| Crystal | Space group | Case | Method | Volume [Å³/atom] | measured |
|---|---|---|---|---|---|
| zinc gallium aluminum oxide (Zn3GaAlO6) | R3m | under uniaxial strain of -1.5% in the [0001] direction | SevenNet-0 (machine-learned potential) | 11.2 | - |
| AlN | F-43m | -2% biaxial strain in the (111) plane | PBEsol | 10.1 | unstrained AlN (P63mc): volume = 10.43 Å³/atom (diffraction) |
| lanthanum gallium germanide (LaGaGe) | P-6m2 | - | PBE | 23.6 | - |
| Hf4Nb | P-3m1 | at 2 GPa | LDA | 20.0 | - |
| moganite (SiO2) | C2/c | - | LDA | 11.1 | volume = 12.67 Å³/atom (298 K, diffraction) |
| zirconium tungsten silicide (ZrWSi2) | Pmmm | external pressure of 6 GPa | r²SCAN | 15.5 | - |
| barium zirconium telluride (Ba2ZrTe4) | I4/mmm | - | PBEsol | 37.4 | - |
| orthorhombic Ba2SiO4 | Pnma | at 6 GPa | r²SCAN+D3(BJ) | 14.8 | Ba2SiO4 (Pnma) at ambient pressure: volume = 15.84 Å³/atom (diffraction) |
| intermetallic AuIn | P3m1 | - | MACE-MPA-0 (machine-learned potential) | 24.2 | - |
| ScV2N2Br | P-6m2 | +4.5% uniaxial strain along [1-100] | PW91 | 13.6 | - |
| TaNb3C2N2 | Pmm2 | under biaxial strain of -0.75% in the (100) plane | MACE-MPA-0 (machine-learned potential) | 11.0 | - |
| Ta2NbP3 | P-3m1 | - | r²SCAN | 16.1 | - |